{"compound": "Na2Cd2F4BrCl", "space_group": "I4mm", "method": "DFT (PBEsol)", "formation energy [eV per atom]": -2.02}
{"compound": "Ag₂Li₆B", "space_group": "Fm3̄m, cubic", "method": "SCAN", "remark": "doubtful: it includes the strain energy of another functional's geometry", "formation energy [eV per atom]": 0.21}
{"compound": "Cs2Pt3Te4", "space_group": "Fmmm", "method": "DFT (PBEsol)", "formation energy [eV per atom]": -0.60}
{"compound": "AlLiC", "space_group": "F4̄3m, cubic", "method": "RPA@r2SCAN", "formation energy [eV per atom]": -0.27}
{"compound": "HfMoTiC₃", "space_group": "P3m1, trigonal", "method": "PET-OMat-S (machine-learned potential)", "formation energy [eV per atom]": -0.13}
{"compound": "V₂Ta₂CN₃", "space_group": "Pmm2, orthorhombic", "method": "DFT (PBEsol)", "formation energy [eV per atom]": -0.92}
{"compound": "ZnCu₂Pd₂", "space_group": "I4/mmm, tetragonal", "method": "HSE06 hybrid DFT", "formation energy [eV per atom]": -0.41}
{"compound": "CsSiSe₃", "space_group": "P1̄, triclinic", "method": "PET-MAD-S 1.6+D3(BJ) (machine-learned potential)", "formation energy [eV per atom]": -0.87}
{"compound": "GaInMn₂", "space_group": "P4/mmm, tetragonal", "method": "DFT (PBEsol)", "formation energy [eV per atom]": 0.06}
{"compound": "LaPbO₂F", "space_group": "P2₁/m, monoclinic", "method": "r2SCAN meta-GGA", "formation energy [eV per atom]": -2.94}
{"compound": "InGaNSb", "space_group": "Pmn21", "method": "AM05", "remark": "doubtful: it includes the strain energy of another functional's geometry", "formation energy [eV per atom]": -0.12}
{"compound": "AuV₄C₂P", "space_group": "P6̄m2, hexagonal", "method": "HSE06 hybrid DFT", "formation energy [eV per atom]": -0.66}
{"compound": "Li3BaSr2P3", "space_group": "R32", "method": "PBEsol+D3(BJ)", "remark": "doubtful: it includes the strain energy of another functional's geometry", "formation energy [eV per atom]": -0.95}
{"compound": "TiHf₂Te₆", "space_group": "C2/m, monoclinic", "method": "SOGGA11", "remark": "doubtful: it includes the strain energy of another functional's geometry", "formation energy [eV per atom]": -0.92}
{"compound": "PdCuZn2", "space_group": "Fm-3m", "method": "rSCAN", "formation energy [eV per atom]": -0.33}
{"compound": "CuIrV₂", "space_group": "P4/mmm, tetragonal", "method": "DFT (PBEsol)", "formation energy [eV per atom]": -0.14}
{"compound": "Zn₃Hg₂S₂Te₃", "space_group": "Imm2, orthorhombic", "method": "DFT (PBEsol)", "formation energy [eV per atom]": -0.36}
{"compound": "Ni₂FeGe", "space_group": "Fm3̄m, cubic", "method": "optB88-vdW", "remark": "doubtful: it includes the strain energy of another functional's geometry", "formation energy [eV per atom]": -0.06, "experiment": "Ni2FeGe (alloy, Pm-3m): formation enthalpy -103.2 kJ/mol (high-temperature direct reaction calorimetry)"}
{"compound": "Nb₂Mg₂O₇", "space_group": "C2/m, monoclinic", "method": "SevenNet-0 (machine-learned potential)", "formation energy [eV per atom]": -2.67}
{"compound": "WTaHf₂C₄", "space_group": "I4/mmm, tetragonal", "method": "TPSS", "remark": "doubtful: it includes the strain energy of another functional's geometry", "formation energy [eV per atom]": -0.71}
{"compound": "CdHg2Zn2S5", "space_group": "R3m", "method": "SevenNet-0 (machine-learned potential)", "formation energy [eV per atom]": -0.47}
{"compound": "Ga₃ZnCa", "space_group": "I4̄m2, tetragonal", "method": "r2SCAN+SOC", "formation energy [eV per atom]": -0.44}
{"compound": "ZnCd₂MgTe₄", "space_group": "Amm2, orthorhombic", "method": "r2SCAN meta-GGA", "formation energy [eV per atom]": -0.68}
{"compound": "LiSiNO", "space_group": "Pmmn, orthorhombic", "method": "r2SCAN meta-GGA", "formation energy [eV per atom]": -1.80}
{"compound": "Cu₃PSSe₃", "space_group": "Cm, monoclinic", "method": "r2SCAN+D4+SOC", "formation energy [eV per atom]": -0.25}
{"compound": "Hf3SnH", "space_group": "Pm-3m", "method": "DFT-LDA", "formation energy [eV per atom]": -0.44}
{"compound": "Sn6STe5", "space_group": "P-3m1", "method": "DFT (PBEsol)", "formation energy [eV per atom]": -0.31}
{"compound": "VFe4", "space_group": "I4/mmm", "method": "TM", "remark": "doubtful", "formation energy [eV per atom]": -0.08}
{"compound": "Bi₄Mg₄Rb₃Cs", "space_group": "I4mm, tetragonal", "method": "DFT-LDA", "remark": "doubtful: it includes the strain energy of another functional's geometry", "formation energy [eV per atom]": -0.54}
{"compound": "CuKS", "space_group": "Pnma, orthorhombic", "method": "r2SCAN meta-GGA", "formation energy [eV per atom]": -0.88}
{"compound": "Zn₂BeMgSe₄", "space_group": "P3m1, trigonal", "method": "r2SCAN+D3(BJ)-ATM", "formation energy [eV per atom]": -0.96}
{"compound": "CuAgNa₂Se₂", "space_group": "P6̄m2, hexagonal", "method": "r2SCAN meta-GGA", "formation energy [eV per atom]": -0.67}